Crystal  Space group  System  Functional  Remark  Result  experimental value
W₃Ni₃C  Fd3̄m, No. 227  compare: mixture  LDA against the same mixture  -  LDA energy relative to the mixture of competing phases 65 meV per atom  -
Ni₆SnS₂  I4mm, No. 107  -  r²SCAN  -  formation enthalpy -0.26 eV/atom  -
VMo₂C₂  Pnma, No. 62  -  r²SCAN  -  formation enthalpy -0.29 eV/atom  -
UMn₂N  P4/nmm, No. 129  -  the learned potential PET-OMATPES, at its own relaxed structure and not DFT's  -  equilibrium volume predicted by a machine-learned interatomic potential 15.41 Å3/atom; MLIP formation energy (MLIP-relaxed structures) -0.690 eV/atom; ΔE_MLIP vs. competing phases (all phases MLIP-relaxed) 81 meV per atom  -
Ta₅W₂Re  I4/mmm, No. 139  spin-unpolarized  r²SCAN  -  volume 16.9 Å3/atom  -
EuIrBi  Pnma  -  GGA-PBE  -  magnetic moment per atom 0.00 Bohr magnetons per atom  -
NaBe₂H₅  P321, No. 150  -  r²SCAN  -  mean reaction energy for full H₂ release 0.60 eV per molecule; maximum mass loss as H₂ 10.94 %  -
Li₃NiGa₂  P3̄m1, No. 164  -  r²SCAN  -  magnetic moment per atom 0.00 Bohr magnetons per atom  -
KNiInF₆  P312, No. 149  -  r2SCAN+U  the magnetic order is undecided  maximum on-site magnetic moment 1.75 μB; magnetic polarization J 0.16 T; energy gain of the FM state over the most stable alternative spin configuration 0.0 meV per magnetic atom  -
Ra2NdBiO6  C2/m  -  r²SCAN  -  volume 17.3 Å3/atom  -
Rb₂VRh₃As₄  Cmme, No. 67  -  r2SCAN+rVV10  -  theoretical density 6.09 g/cm^3; decomposition energy ΔEd (compound minus competing phases) 27 meV per atom; cohesive energy Ec 4.28 eV/atom; total density of states (TDOS) at EF 0.29 per eV per atom  -
Ca₂Ni₂O₅  Pbam, No. 55  -  r2SCAN+U  -  maximum on-site magnetic moment 1.11 μB; magnetic polarization J 0.23 T; abs(P(EF)) 96 %; energy gain of the FM state over the most stable alternative spin configuration 15 meV per magnetic atom  -
tetragonal sodium thioantimonate  -  -  GGA-PBE  -  magnetic moment per atom 0.00 Bohr magnetons per atom  -
LiScCl₃  P1̄, No. 2  -  r²SCAN  the magnetic order is undecided  magnetic moment per atom 0.00 Bohr magnetons per atom  -
VBrCl2  C2/m  -  r2SCAN+U  the magnetic order is undecided  magnetic polarization J 0.23 T; energy gain of the FM state over the most stable alternative spin configuration 0.0 meV per magnetic atom  -
KCoO2  P41212  -  r²SCAN  -  theoretical density 3.55 g/cm^3; decomposition energy ΔEd (compound minus competing phases) 15 meV per atom; cohesive energy Ec 4.26 eV/atom  KCoO2 (tetragonal, P4/nmm): density = 3.65 g/cm³ (powder, directly measured, not X-ray density)
Zr6Co8Ni15  Fm-3m  -  a learned potential, on a structure that the potential relaxed and DFT didn't  -  V_MLIP (MLIP-relaxed geometry, not DFT-relaxed) 12.78 Å3/atom; MLFF formation energy E_form of the MLFF-optimised structure without DFT re-optimisation -0.283 eV/atom; machine-learned force field energy above the hull of competing phases (MLFF-optimised geometry, not optimised by DFT) 77 meV per atom  -
ordered Ge₀.₅Si₀.₅HCl₃  Pmn2₁, No. 31  -  r2SCAN+rVV10  -  volume 23.9 Å3/atom  -
Rb₃LaF₆  R3, No. 146  -  r²SCAN  -  theoretical density 3.67 g/cm^3; cohesive energy Ec 4.65 eV/atom  -
AgMnF₆  P1̄, No. 2  -  GGA-PBE  -  maximum on-site magnetic moment 2.20 μB; magnetic polarization J 0.21 T; energy gain of the FM state over the most stable alternative spin configuration 27 meV per magnetic atom  -
L12 Pt₃Al  -  -  r²SCAN  -  modulus of rigidity 101 GPa; modulus of elasticity in tension 266 GPa  -
antimony telluroiodide  C2/m, No. 12  -  optB86b-vdW  -  magnetic moment per atom 0.00 Bohr magnetons per atom  -
ordered Zr₀.₅Ti₀.₅O₂  P6₄22, No. 181  -  GGA-PBE  -  formation enthalpy -3.10 eV/atom  ZrTiO4 (Pbcn): formation enthalpy = -2024.1 kJ/mol (298 K)
calcium hexafluorozirconate  P2₁/m, No. 11  -  r2SCAN+rVV10  -  calculated VBM–CBM gap 6.78 eV  -
Nb₅O₁₁  P4̄m2, No. 115  -  r²SCAN  -  theoretical density 4.90 g/cm^3; decomposition energy ΔEd (compound minus competing phases) 85 meV per atom; cohesive energy Ec 6.72 eV/atom; total density of states (TDOS) at EF 0.36 per eV per atom  -
FeSCl  Pca2₁, No. 29  -  r2SCAN+rVV10  -  magnetic moment per atom 0.00 Bohr magnetons per atom  -
CoBe₃  I4/mmm, No. 139  -  r²SCAN  -  volume 8.3 Å3/atom  -
BaCuFeS₃  C2/m, No. 12  -  r²SCAN  -  formation enthalpy -1.19 eV/atom  -
TiNi2Be3  P6/mmm  no spin  r²SCAN  -  formation enthalpy -0.41 eV/atom  -
Ni4Sb  I4/m  -  r²SCAN  -  theoretical density 9.78 g/cm^3; decomposition energy ΔEd (compound minus competing phases) 52 meV per atom; cohesive energy Ec 4.28 eV/atom; total density of states (TDOS) at EF 0.79 per eV per atom  -
LiZnAl3P4  P-43m  -  r2SCANh  -  calculated smallest direct gap 2.30 eV; theoretical density 2.72 g/cm^3; decomposition energy ΔEd (compound minus competing phases) 44 meV per atom  -
vanadium dioxide(M1)  P2₁/c, No. 14  -  HSE  -  volume 9.9 Å3/atom  volume = 9.84 Å³/atom (diffraction)